Task: estimate the LDA result for BaI4 (P-1, triclinic).
Answer: calculated band gap 1.58 eV

Task: estimate the optPBE-vdW result for the (10-11) surface plane of Co2ZnSn4 (R-3m, rhombohedral) (7.2 Å film).
Answer: calculated band gap 0.00 eV

Q: What does optPBE-vdW give for the (100) surface of ZrNb2VN4 (Imm2) (7.4 Å film)?
A: The calculated band gap is 0.00 eV.

Task: estimate the r²SCAN+rVV10+SOC result for Hf4ZrS4Se6 (Cm, monoclinic).
Answer: calculated band gap 0.75 eV

Task: estimate the LDA result for the (10-10) surface plane of V2Mo3Cr4 (P-3m1, trigonal) (7.3 Å film).
Answer: calculated band gap 0.00 eV

Q: What does TASK give for the (010) surface plane of MgPb2SSe2 (Imm2, orthorhombic) (11.8 Å film)?
A: The calculated band gap is 1.92 eV.

Q: What does r2SCAN give for the (11-20) surface of Cd3Zn2SSe4 (R3m) (8.3 Å film)?
A: The calculated band gap is 1.99 eV.

Q: What does LDA give for the (10-10) surface of MgPdF6 (R-3) (4.3 Å film)?
A: The calculated band gap is 0.31 eV.

Task: estimate the HSE06+D3(BJ) result for a free-standing 2D crystal of SbTeBr (P3m1, trigonal) (1 layer).
Answer: calculated band gap 1.91 eV

Task: estimate the HSE06 result for Sn2Ag3AuIn2Bi2 (P3m1, trigonal).
Answer: calculated band gap 0.00 eV

Task: estimate the r2SCAN result for Ir3Rh5 (P4/mmm).
Answer: calculated band gap 0.00 eV

Task: estimate the LDA result for the (110) surface plane of Co3Ni2Si5 (P4/mmm, tetragonal) (7.9 Å film).
Answer: calculated band gap 0.00 eV

Q: What does HSE06 give for VPt8 (I4/mmm, tetragonal)?
A: The calculated band gap is 0.00 eV.

Task: estimate the HSE06 result for the (101) surface plane of CaNi4Sn2 (I4/mcm, tetragonal) (8.1 Å film).
Answer: calculated band gap 0.00 eV

Q: What does HSE06 give for the (100) surface of SrIrCoB2 (I-4m2) (3.7 Å film)?
A: The calculated band gap is 0.00 eV.

Task: estimate the r2SCAN result for the (110) surface plane of Ag5SF4 (I4/m, tetragonal) (11.0 Å film).
Answer: calculated band gap 0.00 eV

Q: What does HLE16 give for CsRbAuP (Ama2, orthorhombic)?
A: The calculated band gap is 1.98 eV.

Task: estimate the WC result for the (010) surface plane of Ti3Ru3Ni2Al2 (Amm2, orthorhombic) (8.3 Å film).
Answer: calculated band gap 0.00 eV

Task: estimate the r2SCAN result for the (100) surface plane of Fr2TaOCl5 (I4mm, tetragonal) (10.6 Å film).
Answer: calculated band gap 2.97 eV

Q: What does HISS give for L12 TaRh3 (Pm-3m, cubic)?
A: The calculated band gap is 0.00 eV.

Task: estimate the HISS+SOC result for the (11-20) surface of Pb3CdS2Se2 (R-3m) (10.4 Å film).
Answer: calculated band gap 0.84 eV

Q: What does HSE06 give for the (101) surface plane of Tl2PtCl4Br2 (I4/mmm, tetragonal) (22.8 Å film)?
A: The calculated band gap is 2.58 eV.

Q: What does HSE06 give for Sr2TiSnO6 (Fm-3m, cubic)?
A: The calculated band gap is 4.81 eV.

Q: What does HSE06 give for Mn2FePtNi4Pd4 (P1)?
A: The calculated band gap is 0.00 eV.

Q: What does HSE06 give for PdAgF4 (P21/c, monoclinic) (remark: doubtful: a missing or small moment may come from starting with too little spin, or none)?
A: The calculated band gap is 0.00 eV.

Task: estimate the evGW0@r²SCAN result for trirutile MgBi2O6.
Answer: calculated band gap 1.19 eV
When it is measured, the band gap is 1.8 eV (powder, optical band gap).

Task: estimate the PBEsol result for NaTaO3 (R3c).
Answer: calculated band gap 2.80 eV
When NaTaO3 (perovskite) is measured, the band gap is 4.0 eV (undoped photocatalyst).

Q: What does HSE06 give for the (100) surface plane of Ti5In2Sb (I4/mmm, tetragonal) (10.4 Å film)?
A: The calculated band gap is 0.00 eV.

Task: estimate the HSE06 result for Fe6In2SnPb3 (Imm2) (remark: not the ground state).
Answer: calculated band gap 0.00 eV

Task: estimate the HISS+SOC result for zircon-type LuVO4.
Answer: calculated band gap 5.30 eV
In experiments on it, the band gap is 3.8 eV (single crystal).

Task: estimate the r²SCAN+D4+SOC result for the (11-20) surface of BaSrNCl (R3m) (3.9 Å film).
Answer: calculated band gap 1.31 eV

Task: estimate the PBEsol result for the (110) surface plane of MgPb4Se5 (C2/m, monoclinic) (12.0 Å film).
Answer: calculated band gap 1.09 eV